IrPt2PdSi4 (space group Pm) by PBEsol → electronic DOS in a window of about ±0.2 eV centered on the Fermi energy 0.240 states/eV per atom
CdHfBr6 (space group R3) by r²SCAN+rVV10 → theoretical energy band gap 3.3 eV
TiFe6Si6 (space group Cmmm) by PBE (remark: doubtful) → volume 12 Å³ per atom
shandite Co3Sn2S2, (11-20)-plane biaxial strain: -2% by PBEsol → a-axis lattice constant 5.240 Å, lattice parameter c 12.71 Å, calculated density 7.739 g/cc, mean nearest-neighbour (NN) spacing 2.266 Å, minimum first-shell coordination distance d_min of S 2.125 Å, d_max from S to its first coordination shell 2.135 Å; vs measured: unstrained Co3Sn2S2 (rhombohedral, R-3m): density = 7.29 g/cm³ (123 K, calculated from X-ray cell); unstrained Co3Sn2S2 (shandite, R-3m): a = 5.369, c = 13.179 Å (hexagonal setting, powder XRD)
ordered In0.5Ga0.5N (space group P63mc), under an applied pressure of 8 GPa by PBEsol → hole effective mass (harmonic mean over directions) 0.689 m0
Sr2TiNbO6 (space group P4/mmm), (001)-plane biaxial strain: -1% by PBE → volume 13 Å³ per atom
RbLi2Sb (space group Fm-3m) by r²SCAN → calculated density 3.605 g/cc, mean nearest-neighbour (NN) spacing 3.210 Å, a-axis lattice constant 7.413 Å, average Rb-site bond length (8 nearest neighbors) 3.210 Å
H2HgSiO4 (space group Pmc21) by r²SCAN → hole effective mass (harmonic mean over directions) 1.615 m0
Sr3ZrTi2O9 (space group Cmmm), (001)-plane biaxial strain: -0.75% by r²SCAN → d_max from Ti to its first coordination shell 2.017 Å, ε⊥ (normal to the (001) plane) 0.422 %
Co2Al (space group P-3m1) by LDA → total magnetic moment per atom 0.6 μB/atom
Ba2ZrTiO6 (space group P4/mmm), (001)-plane biaxial strain: -3% by PET-OMat-S (machine-learned potential) → E_strain 27.41 meV atom⁻¹, mean in-plane normal stress in the tension-positive convention -10.96 GPa
PtNi3Si4 (space group Pm), (100)-plane biaxial strain: -1.5% by revPBE → electronic DOS in a window of about ±0.2 eV centered on the Fermi energy 0.292 states/eV per atom
PdNi7 (space group P2/m), +3% biaxial strain in the (001) plane by PBEsol → total magnetic moment per atom 0.6 μB/atom
Ti3VO8 (space group P2/m) by PBE → electronic DOS in a window of about ±0.4 eV centered on the Fermi energy 0.242 states/eV per atom, degree of spin polarisation around EF 92.93 %, largest on-site spin moment 0.957 μ_B
LuScSi2O7 (space group C2) by HSEsol → theoretical smallest direct gap 6.483 eV
InGa4P3As2 (space group R3m), uniaxial strain ∥ [0001]: +3%, transverse dimensions constant by GFN1-xTB (tight binding) → E_strain 8.055 meV atom⁻¹, uniaxial normal stress (compression negative) 3.573 GPa